DFT results

At the HSE06 level, the (0 1 0) face of Mg₆Pd₅Sn (Immm) (10.0 Å thick layer) shows a computed band gap of 0.00 eV.

At the SOGGA11 level, Sr₄Ca₆PdIr₃ (P1) shows a computed band gap of 0.00 eV.

At the HSE06@PBE level, the (11-20) surface of wurtzite AlAs (P63mc) (14.0 Å film) shows a computed band gap of 2.12 eV. As measured, bulk AlAs (F-43m) has a band gap of 2.16 eV.

At the LDA level, the (1 1 0) face of BaYIn₂ (P4/mmm) (5.5 Å thick layer) shows a computed band gap of 0.00 eV.

According to HSE06, Pb₄GeTe₅ (I4) has a computed band gap of 1.27 eV.

According to HSEsol, ordered Cs₀.₂₅Rb₀.₇₅Se₃ (P1) has a computed band gap of 1.89 eV.

At the PBEsol level, ordered Ta₂.₅Nb₀.₅Cd₂ (Cmmm) shows a computed band gap of 0.00 eV.

According to r2SCAN, Mn₃Co₂IrSi₆ (C2/m) has a computed band gap of 0.00 eV.

At the HISS+SOC level, a (101)-oriented slab of SrNi₂Ga₂ (film thickness ~12 Å, plane indexed on the ordered lattice) shows a computed band gap of 0.00 eV.

At the r²SCAN+rVV10 level, the (1 0 0) face of orthorhombic LuFeO₃ (Pnma) (8.3 Å thick layer) shows a computed band gap of 0.44 eV. Experiment gives bulk LuFeO3 (orthorhombic perovskite, Pnma) an optical gap of 2.06 eV (powder, UV-visible absorbance).

According to HSE06, the (1 1 0) face of PdCuAl₂ (Fm3̄m) (8.5 Å thick layer) has a computed band gap of 0.00 eV.

At the GW (G0W0@r²SCAN) level, a nanosheet of CoI₃ (R3̄) (thickness 1 layer) shows a computed band gap of 2.79 eV.

According to r²SCAN+D3(BJ)-ATM, the (1 1 0) face of ordered SrMg₀.₅Zn₀.₅ (Fm3̄m) (8.4 Å thick layer) has a computed band gap of 0.00 eV.

At the HSE06 level, the (0 1 0) face of BeZnSe₂ (Pmc2₁) (19.8 Å thick layer) shows a computed band gap of 3.39 eV.

At the HSE06 level, the (112̄0) face of Be₂HgZnTe₄ (P3m1) (4.2 Å thick layer) shows a computed band gap of 3.31 eV.

According to HSE06, the (11-20) surface of Hf2ZrVN4 (R3m) (6.3 Å film) has a computed band gap of 0.00 eV.

According to PBEsol, the (0 0 1) face of NpSi (Cmcm) (6.8 Å thick layer) has a computed band gap of 0.00 eV.

At the mBEEF level, HfFe₆Sn₆ (P6/mmm) (remark: not the ground state) shows a computed band gap of 0.00 eV.

According to HSE06, the (0 1 0) face of Hf₆C₅O (C2/m) (9.8 Å thick layer) has a computed band gap of 0.00 eV.

At the HSE06 level, the (1 0 0) face of BaPdO₃ (C2/m) (9.7 Å thick layer) shows a computed band gap of 3.31 eV.

At the HSE06 level, the (0 1 0) face of α-Li₂IrO₃ (C2/m) (4.2 Å thick layer) shows a computed band gap of 0.00 eV. Measurements on bulk Li2IrO3 (C2/m) find a band gap of 0.34 eV (optical conductivity onset).

According to HSE06, Sn₂PbMg₂Se₂Te₃ (Immm) has a computed band gap of 0.74 eV.

According to r²SCAN+rVV10, the (1 1 0) face of MgTaNi₂ (P4/mmm) (8.7 Å thick layer) has a computed band gap of 0.00 eV.

At the PBEsol level, a (010)-oriented slab of Ba₃Au₄ (with a thickness of about 12 Å) shows a computed band gap of 0.00 eV.

At the PBEsol level, the (1 1 0) face of NbCu₂Zn₃ (P4/mmm) (4.0 Å thick layer) shows a computed band gap of 0.00 eV.

According to HISS, the (110) surface of SrV3O8 (C2/m) (14.0 Å film) has a computed band gap of 3.54 eV.

At the HLE17 level, the (1 0 0) face of CdHg₂Te₃ (I4̄m2) (9.2 Å thick layer) shows a computed band gap of 1.24 eV.

According to SOGGA, the (0 1 0) face of Cd₂Hg₃S₃Se₂ (Imm2) (6.3 Å thick layer) has a computed band gap of 0.88 eV.

According to HSE06, a (100)-oriented slab of ZrCo₂P₂ (~7 Å thick, indexed on the ordered crystal's axes, outermost Co replaced by Ni) has a computed band gap of 0.00 eV.

According to LMBJ, Ti₂N₂S (Cmc2₁) has a computed band gap of 1.77 eV.

At the HSE06 level, Ge₂SbS₃ (P2₁/m) shows a computed band gap of 0.00 eV.

At the HSE06 level, the (001) surface of IrAg2Zn8 (Immm) (11.3 Å film) shows a computed band gap of 0.00 eV.